Task: estimate the r2SCAN result for layered hexagonal ZnO co-doped with 16.7 cat% Li and 16.7 cat% In, held flat (σ = 0, single SQS configuration, Zn₃₂Li₈In₈O₄₈) (remark: not checked against measurements).
Answer: a-axis length 3.477 Å and c 4.475 Å

As measured, Si2N2O (Cmc21) has a = 8.843, b = 5.473, c = 4.835 Å (on the paper's own axes).
Q: What does RPBE give for Si₂N₂O (disilicon dinitride oxide) in Cmc2₁ (sinoite structure, lattice parameters c < b < a)?
A: The unit cell dimension a is 9.003 Å, the lattice parameter b is 5.574 Å and the lattice constant c is 4.921 Å.

Task: estimate the PBEsol result for NaCl-type AlN with 8.33% Ga and 8.33% Lu substitution on the cation sublattice (σ = 0, single SQS configuration, Al₄₀Ga₄Lu₄N₄₈) (remark: not checked against measurements).
Answer: a-axis length 4.136 Å

Q: What does r2SCAN give for B3-type Al₀.₆₇Sc₀.₃₃N with cation-site occupancies of 2.08% Zn and 2.08% Si (σ = 0, single SQS configuration, Al₃₀Sc₁₆SiZnN₄₈) (remark: not checked against measurements)?
A: The a-axis length is 4.537 Å.

Q: What does LDA give for a superlattice of alternating rutile TiO₂ and GeO₂ layers in the (101) orientation (stacking: 2/2 cation planes, applied stress: none, space group: P21/c, reference axes: ideal rutile cell) (remark: not checked against measurements)?
A: The unit-cell dimension a is 4.463 Å, the lattice parameter b is 4.458 Å, the lattice constant c is 2.909 Å, the formula unit volume Vfu is 28.95 Å³ and the maximum angular distortion of the unit cell from 90° is 0.2 deg.

Q: What does r²SCAN+rVV10 give for PbTiO₃ (perovskite) ((110) epitaxial film at a biaxial misfit strain of +2%, P1 phase, pseudocubic axes chosen so that a ≤ b) (remark: not checked against measurements)?
A: The unit-cell dimension a is 3.857 Å, the lattice parameter b is 4.139 Å, the lattice constant c is 4.066 Å, the formula unit volume Vfu is 64.87 Å³, the mean interoctahedral B–X–B bond angle is 164.8 deg and the maximum angular distortion of the unit cell from 90° is 1.9 deg.

Q: What does PBEsol give for h-BN-like ZnO with 4.17% Ti and 4.17% compensating vacancies on the cation sublattice, constrained to be planar (σ = 0, single SQS configuration, Zn₄₄Ti₂O₄₈) (remark: not checked against measurements)?
A: The a-axis length is 3.410 Å and the c is 4.480 Å.

Q: What does PBEsol give for rutile TiO2 with 1 Er for Ti and 1 Ta for Ti in 16 formula units (lowest arrangement found, stress-free, space group Cm, the ideal rutile cell's axes a ≤ b) (remark: not checked against measurements; the rutile cell can't hold a distortion that may lower it)?
A: The unit-cell dimension a is 4.630 Å, the lattice parameter b is 4.630 Å, the lattice constant c is 2.984 Å, the formula unit volume Vfu is 31.99 Å³ and the maximum angular distortion of the unit cell from 90° is 0.4 deg.

Task: estimate the r²SCAN+rVV10 result for beryllium-doped ZnO, hexagonal BN-like polymorph with planarity enforced, 25% cation-site doping (Zn₃₆Be₁₂O₄₈ SQS supercell, one configuration, coherent with wurtzite (0001) at +1% biaxial strain) (remark: not checked against measurements).
Answer: a-axis length 3.120 Å and c 4.882 Å

Task: estimate the r2SCAN result for layered hexagonal Zn₀.₆₇Mg₀.₃₃O with its layers held flat and Se on 8.33% of the anion sites (σ = 0, single SQS configuration, Zn₃₂Mg₁₆O₄₄Se₄) (remark: not checked against measurements).
Answer: a-axis length 3.519 Å and c 4.513 Å

Q: What does LDA give for B3-type GaN with cation-site occupancies of 12.5% Be and 12.5% Ge (σ = 0, single SQS configuration, Ga₃₆Be₆Ge₆N₄₈) (remark: not checked against measurements)?
A: The a-axis length is 4.388 Å.

Q: What does r2SCAN give for B3-type AlN with cation-site occupancies of 16.7% Li and 16.7% Ta (σ = 0, single SQS configuration, Al₃₂Li₈Ta₈N₄₈) (remark: not checked against measurements)?
A: The a-axis length is 4.478 Å.

Task: estimate the PBEsol result for layered hexagonal (held flat) GaN with Mg on 4.17% of the cation sites and Ta on 2.08% of the cation sites (stress-free, one quasi-random Ga45Mg2TaN48 cell) (remark: not checked against measurements).
Answer: a-axis length 3.323 Å and c 4.703 Å

Task: estimate the PBEsol result for polar Pca2₁ Hf₀.₂₅Zr₀.₇₅O₂ containing La on 12.5% of cation sites together with compensating O-site vacancies on 3.12% of O sites (σ = 0, single SQS configuration, Zr₂₁Hf₇La₄O₆₂) (remark: not checked against measurements; the polar phase is strongly distorted).
Answer: a-axis length 5.251 Å, lattice constant b 5.120 Å and c 5.174 Å

Q: What does r²SCAN+rVV10 give for layered hexagonal AlN co-doped with 8.33 cat% Ca and 8.33 cat% Sn, held flat (σ = 0, single SQS configuration, Al₄₀Ca₄Sn₄N₄₈) (remark: not checked against measurements)?
A: The a-axis length is 3.377 Å and the c is 4.294 Å.

Q: What does r2SCAN give for layered hexagonal GaN co-doped with 25 cat% Ca and 12.5 cat% Nb, held flat (σ = 0, single SQS configuration, Ga₃₀Ca₁₂Nb₆N₄₈) (remark: not checked against measurements)?
A: The a-axis length is 3.548 Å and the c is 4.637 Å.

Q: What does LDA give for an anatase-type TiO₂–HfO₂ superlattice with (100) stacking (2 then 1 cation planes, stress-free relaxation, s.g. C2/m, axes from the ideal anatase lattice) (remark: not checked against measurements; functionals give different space groups)?
A: The unit-cell dimension a is 3.812 Å, the lattice parameter b is 3.826 Å, the lattice constant c is 9.817 Å, the formula unit volume Vfu is 35.80 Å³ and the maximum angular distortion of the unit cell from 90° is 0.5 deg.

Q: What does LDA give for layered hexagonal (held flat) AlN with Mg on 16.7% of the cation sites and Zr on 16.7% of the cation sites (clamped to the wurtzite phase's (0001) plane at -3% biaxial strain, one quasi-random Al32Mg8Zr8N48 cell) (remark: not checked against measurements)?
A: The a-axis length is 3.129 Å and the c is 4.629 Å.

Task: estimate the r2SCAN result for B3-type GaN with cation-site occupancies of 37.5% Mg and 12.5% W (σ = 0, single SQS configuration, Ga₂₄Mg₁₈W₆N₄₈) (remark: not checked against measurements).
Answer: a-axis length 4.623 Å

Q: What does r²SCAN+rVV10 give for perovskite CaTiO3 with 1 Ba for Ca and 1 Zr for Ti in 8 formula units (one quasi-random cell, stress-free, space group P1, pseudocubic axes a ≤ b ≤ c) (remark: not checked against measurements)?
A: The unit-cell dimension a is 3.850 Å, the lattice parameter b is 3.889 Å, the lattice constant c is 3.893 Å and the formula unit volume Vfu is 58.28 Å³.

Task: estimate the LDA result for polar orthorhombic (Pca21) Hf0.5Zr0.5O2 with Gd on 12.5% of the cation sites and F on 6.25% of the anion sites (stress-free, one quasi-random Hf14Zr14Gd4O60F4 cell) (remark: not checked against measurements).
Answer: a-axis length 5.233 Å, lattice constant b 5.046 Å and c 5.078 Å

Q: What does LDA give for polar orthorhombic (Pca21) Hf0.5Zr0.5O2 with Sr on 6.25% of the cation sites and compensating vacancies on 3.12% of the O sites ((001) film at +2% biaxial strain, one quasi-random Hf15Zr15Sr2O62 cell) (remark: not checked against measurements)?
A: The a-axis length is 5.324 Å, the lattice constant b is 5.102 Å and the c is 4.996 Å.

Task: estimate the PBEsol result for gadolinium-doped GaN, hexagonal BN-like polymorph with planarity enforced, 33.3% cation-site doping (Ga₃₂Gd₁₆N₄₈ SQS supercell, one configuration, coherent with wurtzite (0001) at -2% biaxial strain) (remark: not checked against measurements).
Answer: a-axis length 3.337 Å and c 5.803 Å

Q: What does LDA give for layered hexagonal (held flat) AlN with Zn on 4.17% of the cation sites and Sn on 4.17% of the cation sites (stress-free, one quasi-random Al44Zn2Sn2N48 cell) (remark: not checked against measurements)?
A: The a-axis length is 3.294 Å and the c is 4.173 Å.